Simulation summary

Within r²SCAN, Hf2PZr2 (P-3m1) is found to have a lowest zone-center optical phonon frequency (negative if imaginary) of 61.70 cm^-1. Within HSE, Cu2S2SiTe (Imm2) is found to have a largest normal-mode wavenumber at the simulation cell's Brillouin-zone center of 546.3 cm^-1. B2 AlNi (uniaxially strained by +2% along [110]) was studied in PET-MAD-S 1.6 (machine-learned potential), where its average volume per atom equals 11.8 Å³/atom. As measured, unstrained AlNi (Pm-3m) has a volume of 11.96 Å³/atom (diffraction). Ca5AsP7 (Cm) was studied in PET-OMAD-S+D3(BJ) (machine-learned potential), where its B_0 equals 60 GPa. Within vdW-DF2, P2TeZn (R3m) (remark: doubtful: it relaxed to a cell whose proportions differ from the given one's by over 8%) is found to have a ΔE_f of 0.04 eV/atom. PbSe2 (I4/mcm) was studied in LAK, where its computed min. direct gap equals 0.823 eV. Within r²SCAN+D3(BJ), Ge2O7Y2 (C2/m) is found to have a lowest zone-center optical phonon frequency (negative if imaginary) of 37.73 cm^-1, a mean high-frequency relative permittivity of 3.274 and a direction-averaged n(0) of 1.810. As measured, Ge2O7Y2 (P41212) has a refractive index of 1.84. CuMgZn2 (P63/mmc) was studied in GGA-PBEsol, where its average volume per atom equals 15.2 Å³/atom.